Computed values

## LiAgFe2Te4 (I-4)
r²SCAN+rVV10 results
magnetization M: 0.00 μB per atom

## Y2MnFeCo2Si4 (P-4m2)
r2SCAN results
remark: the magnetic order is undecided
magnetization M: 0.00 μB per atom

## LiGeSe (P-3m1)
r²SCAN+rVV10 results
magnetization M: 0.00 μB per atom

## Rb2PbLa6SnTe6 (Fm-3m)
r²SCAN+rVV10 results
magnetization M: 0.00 μB per atom

## BiFe2O5 (Pbam)
r²SCAN+U results
magnetization M: 0.00 μB per atom

## YAuF6 (P42/m)
r2SCAN results
magnetization M: 0.00 μB per atom

## Ag2MnV3Se2S6 (R3m)
r²SCAN+rVV10 results
magnetization M: 0.57 μB per atom

## Cu2RuO6 (P4_2/mnm)
r2SCAN results
magnetization M: 0.00 μB per atom

## Cu4O3 (I41/amd)
r²SCAN+U+rVV10 results
magnetization M: 0.00 μB per atom

## BaCuGaP2 (I-4m2)
r2SCAN results
magnetization M: 0.00 μB per atom

## Fe5B2P (I4/mcm)
r2SCAN results
magnetization M: 1.39 μB per atom
expt.: saturation moment per atom 1 μB (tetragonal Cr5B3 type, ceramic, 5 K, SQUID magnetometry)

## Mg8GeSi3O16 (Pm)
r2SCAN results
magnetization M: 0.00 μB per atom

## Bi2O2(SO4) (C2/c)
r²SCAN+rVV10 results
magnetization M: 0.00 μB per atom

## YBiIn2O6 (I4/mmm)
r²SCAN+rVV10 results
magnetization M: 0.00 μB per atom

## SrZr2O5 (Fddd)
r2SCAN results
magnetization M: 0.00 μB per atom

## YRu3P4 (P-6m2)
r²SCAN+rVV10 results
magnetization M: 0.00 μB per atom

## YMn4Fe8 (Fmm2)
r2SCAN results
magnetization M: 1.48 μB per atom

## CNCl (Pmmn)
r2SCAN results
magnetization M: 0.00 μB per atom

## LiTi2VS4 (P-3m1)
r2SCAN results
magnetization M: 0.00 μB per atom

## ZrO2 (P6_3/mmc)
r2SCAN results
magnetization M: 0.00 μB per atom

## ScAu2Al (P63/mmc)
r2SCAN results
magnetization M: 0.00 μB per atom

## RuNb2O6 (Pbcn)
r2SCAN results
magnetization M: 0.00 μB per atom

## BaNi3Se4 (P2)
r2SCAN results
magnetization M: 0.00 μB per atom

## SF2 (P4_2/mnm)
r2SCAN results
magnetization M: 0.00 μB per atom

## ScNbO3 (P-3m1)
r2SCAN results
magnetization M: 0.00 μB per atom

## cubic LaAlO3 (Pm-3m)
r2SCAN results
magnetization M: 0.00 μB per atom

## Mg2MnRuN4 (P2_1/m)
r2SCAN results
magnetization M: 0.00 μB per atom

## FeGeTe3 (R3m)
r²SCAN+rVV10 results
magnetization M: 0.00 μB per atom

## PrH3 (P213)
r2SCAN results
remark: 4f moments left out
magnetization M: 0.00 μB per atom

## V2O5 (F-43m)
r²SCAN+rVV10 results
magnetization M: 0.00 μB per atom

## Na2Ni2(SO4)3 (C2/c)
r²SCAN+U results
magnetization M: 0.00 μB per atom

## Ba2Sr2MnFeTaWO12 (R3)
r2SCAN results
magnetization M: 0.00 μB per atom